Calculated properties

Al3BN4, 2D form by HSE06 → electron affinity 2.06 eV
ZrSnS2TeSe, 2D form by PBEsol (remark: doubtful) → work function 5.81 eV
CaZn2AsP in P3m1, trigonal by PBE → volume 20.4 Å³ per atom
Nb2CS2, P atom occupying a S lattice site (P_S) in a sheet, dopant: P, 25% by PBEsol (remark: doubtful) → work function 5.95 eV
(010)-oriented CaC2-II surface in C2/c, monoclinic, thickness t = 4.1 Å by PBEsol → calculated smallest direct gap 3.391 eV
AgSbTe2 in P4/mmm by LDA → density of states within about 0.4 eV of the Fermi level 0.445 states/eV per atom
AgCl in P63mc, (10-10) surface, 14.5 Å film by PBEsol → mean distance to the nearest neighbour 2.498 Å, distance between the film's outermost nuclei 11.82 Å, shortest distance between two atoms 2.453 Å
TiIrO4 in Cmmm, orthorhombic by PBE (remark: doubtful: it includes the strain energy of another functional's geometry) → energy of formation -1.84 eV per atom
(11-20)-oriented NaYS2 surface in R-3m, rhombohedral, thickness t = 8.0 Å by optB88-vdW → calculated band gap 2.47 eV [observed: NaYS2 (R-3m): band gap 4.01 eV (doped, band edge in photoluminescence excitation)]
Sn3Si3CGe5 in P3m1, trigonal, P atom occupying a Ge lattice site (P_Ge) (site 3 of 5), 1 of 15 replaced by PET-OMat-S (machine-learned potential) → substitution energy 0.41 eV
CuInO2 in P3m1, trigonal by PBEsol → energy of formation -0.91 eV per atom
ordered Ga0.5Al0.5As in Cm, monoclinic by PET-OMAD-S (machine-learned potential) → bulk modulus 65 GPa
NiClI in R3m, rhombohedral, 2D form, 1-layer by optB88-vdW (remark: doubtful) → electron affinity 4.80 eV
AlSb in R-3m, rhombohedral, 2D form, 1-layer by LDA → calculated band gap 0.00 eV [observed: bulk AlSb (phase not stated): band gap 1.6 eV (indirect, conduction minimum at X)]
(11-20)-oriented RhCo surface in P-6m2, hexagonal, thickness t = 9.2 Å by PBEsol → mean distance to the nearest neighbour 2.468 Å, distance between the film's outermost nuclei 7.866 Å, shortest distance between two atoms 2.384 Å
W2MoGe2Si4 in Fmm2, (100) surface, 6.9 Å film by PBEsol → surface energy 2.27 J/m²
HfTiSi3Ge in Cm, monoclinic, Mo atom occupying a Ti lattice site (Mo_Ti) (site 1 of 2), 1 of 4 replaced by r²SCAN+rVV10 (remark: doubtful: it includes the strain energy of another functional's geometry) → substitution energy 1.67 eV
B2 ZrRu in Pm-3m, cubic, W atom occupying a Zr lattice site (W_Zr), 1 of 16 replaced by PBE → density of states within about 0.4 eV of the Fermi level 0.469 states/eV per atom
cubic perovskite CsCdBr3 in Pm-3m, cubic by r2SCAN → mean electron mass 0.19 electron masses
(11-20)-oriented GaTaC2 surface in R3m, rhombohedral, thickness t = 6.9 Å by PBE → calculated smallest direct gap 0.678 eV
(100)-oriented ordered AlP0.5As0.5 surface in P-4m2, tetragonal, thickness t = 9.9 Å by PBE → mean distance to the nearest neighbour 2.402 Å, distance between the film's outermost nuclei 8.515 Å, shortest distance between two atoms 2.344 Å
Fe2PtPdNi8 in Pm, monoclinic by revPBE → density of states within about 0.4 eV of the Fermi level 1.044 states/eV per atom, spin polarisation near the Fermi level -59.09 %, largest spin moment on one atom 3.042 μB
(100)-oriented Al3PAs2 surface in I-4m2, tetragonal, thickness t = 4.0 Å by HSE06 → electron affinity 3.51 eV
AlCu, (100) film, about 9 Å thick, with Pt for the outermost Al by PBEsol → mean distance to the nearest neighbour 2.420 Å, height between the outermost atoms 7.373 Å, distance from a replaced site to the nearest atom of the rest of the film 2.409 Å